Computed values

formula; space group; case; measured; method; remark; result
hafnium niobium molybdenum nitride (HfNb5MoN7); I4mm, #107; -; -; r2SCAN; -; "ρ_calc 9.180 g cm⁻³; average nearest-neighbour interatomic distance 2.186 angstrom; a-axis length 3.090 angstrom; c-axis lattice parameter 31.71 angstrom; mean Mo-site bond distance (CN = 6) 2.215 angstrom"
SrRhNiBiSb; P4/nmm, #129; -; -; PBEsol; -; theoretical band gap 0.0 eV
lanthanum copper zinc germanide (LaCuZnGe2); I-4m2, #119; fixed SrCuZnGe2 cell; -; HSE12; -; theoretical band gap 0.0 eV
manganese oxide (MnO4); P2/m, #10; ferromagnetic (100) planes stacked antiferromagnetically; -; rev-vdW-DF2; -; "mean density of states in a window of roughly ±0.4 eV centred on EF 0.690 states/eV per atom; max. atomic spin moment ms 1.088 μ_B; total energy relative to the ferromagnetically initialized calculation 36.17 meV per Mn atom"
Ni2BiSbAs2; P21, #4; -; -; PET-OMat-S (machine-learned potential); -; V/N 19 Å3/atom
scandium copper oxide (Sc3CuO); Cmcm, #63; +1% axial strain in the [100] direction; -; r2SCAN; -; "longest Sc–neighbour distance in the first coordination sphere 2.272 angstrom; average lateral strain -0.280 %"
WV2S2Se4; P3m1, #156; shear strain of +4.5% between the [11-20] and [1-100] directions; -; HSE06+D3(BJ); -; theoretical band gap 0.7 eV
bismuth ruthenium aluminum oxide (Bi2RuAlO6); R-3, #148; under biaxial strain of +1.5% in the (0001) plane; -; r2SCAN; -; strain component in the direction normal to (0001) -0.939 %
WCu6Ti5; Cmmm; -; -; PET-OMat-S (machine-learned potential); -; lowest optical-branch frequency at the BZ center (negative for an imaginary mode) 12.94 cm⁻¹
Ca4Mn3Zn; Pmm2; -; -; SevenNet-0 (machine-learned potential); doubtful: it relaxed to a cell whose proportions differ from the given one's by over 8%; formation enthalpy 0.3 eV per atom
Pd-Au-Ni-Sn compound Pd4AuNiSn4; Pm, #6; -; -; MACE-MPA-0 (machine-learned potential); -; lowest optical-branch frequency at the BZ center (negative for an imaginary mode) 36.35 cm⁻¹
Al3In2N5; Immm; -; -; r2SCAN; -; "ρ_calc 6.217 g cm⁻³; average nearest-neighbour interatomic distance 2.095 angstrom; a-axis length 3.033 angstrom; b-axis lattice constant 4.380 angstrom; c-axis lattice parameter 15.31 angstrom; mean Al-site bond distance (CN = 6) 2.136 angstrom"
cesium gold germanide (Cs3AuGe4); Pmmn, #59; -; -; BLYP; -; theoretical band gap 0.9 eV
Ba2NiFe2O6; Cmce; -; -; PBE+U; -; max. atomic spin moment ms 4.090 μ_B
sodium chromium hafnium telluride (NaCrHfTe4); Cm, #8; ferromagnetic order; -; r2SCAN; -; "a-axis length 15.77 angstrom; b-axis lattice constant 4.059 angstrom; c-axis lattice parameter 6.917 angstrom; ρ_calc 5.770 g cm⁻³; average nearest-neighbour interatomic distance 2.855 angstrom; β (conventional cell) 96.81 °"
Chevrel-phase Mo3Te4; -; +1.6% equibiaxial strain in (11-20), other strain components zero; -; HSE06; -; "strain energy 3.283 meV per atom; mean in-plane normal stress in the tension-positive convention 1.208 GPa"
C4O2Se4; P21/c; -; -; HSE06+D3; -; effective mass of electrons 2.40 m0
ordered Ti2CTe0.5Se0.5; P-6m2, #187; fixed Zr4C2TeSe cell; -; SevenNet-l3i5 (machine-learned potential); -; "C11 109.0 GPa; C12 41.39 GPa; C13 13.48 GPa; C33 -7.15 GPa; C44 -1.95 GPa"
palladium copper boride (Pd6Cu2B); Fm-3m, #225; under biaxial strain of +3% in the (001) plane; -; OFR2; -; mean density of states in a window of roughly ±0.2 eV centred on EF 0.535 states/eV per atom
Li3In; I4/mmm; -; -; HSE12s; -; "vt (polycrystal) 2.193 km s⁻¹; ΘD (elastic) 274.2 K"
C4H5N3O5; P-1, #2; -; -; HSE06+D3; -; theoretical band gap 3.8 eV
cadmium sulfide; R3m, #160; P = 3 GPa; CdS (F-43m) at ambient pressure: volume = 24.81 Å³/atom (diffraction); PBEsol; -; V/N 24 Å3/atom
CaAgTeF; P4/nmm, #129; -; -; r2SCAN; -; effective mass of electrons 0.26 m0
RbNbP2O8; C2/m; -; -; PBEsol; -; "lowest optical-branch frequency at the BZ center (negative for an imaginary mode) 20.85 cm⁻¹; ⟨ε∞⟩ 3.201; orientationally averaged refractive index in the long-wavelength limit 1.789"
Sc-Re compound ScRe5; C2/m, #12; -; -; PBEsol; -; theoretical band gap 0.0 eV
palmierite-type strontium orthovanadate; -; +3% equibiaxial strain in (0001), other strain components zero; -; CHGNet 0.3.0 (machine-learned potential); -; "strain energy 9.249 meV per atom; mean in-plane normal stress in the tension-positive convention 3.031 GPa"
Sc-Ni-Al compound Sc2NiAl3; R-3m, #166; -; -; MACE-MPA-0 (machine-learned potential); -; lowest optical-branch frequency at the BZ center (negative for an imaginary mode) 93.70 cm⁻¹
barium iron platinum phosphide (BaFePtP2); F222, #22; -; -; HSE06; -; "mean density of states in a window of roughly ±0.4 eV centred on EF 0.345 states/eV per atom; max. atomic spin moment ms 3.194 μ_B"
K2NaGeOF5; I4mm, #107; under biaxial strain of +2.25% in the (110) plane; -; HSE06; -; V/N 15 Å3/atom
rutile TaO2; P42/mnm; -2.4% biaxial strain in the (110) plane; unstrained TaO2 (I41/a): volume = 11.31 Å³/atom (diffraction); r²SCAN-L; -; V/N 11 Å3/atom
tetragonal strontium titanate; I4/mcm, #140; under biaxial strain of +0.75% in the (110) plane; unstrained SrTiO3 (I4/mcm): volume = 11.84 Å³/atom (diffraction); PBEsol; -; V/N 12 Å3/atom
Au3Ge; Pmmn; -; -; PET-MAD-S 1.6 (machine-learned potential); doubtful: it relaxed to a cell whose proportions differ from the given one's by over 8%; formation enthalpy 0.1 eV per atom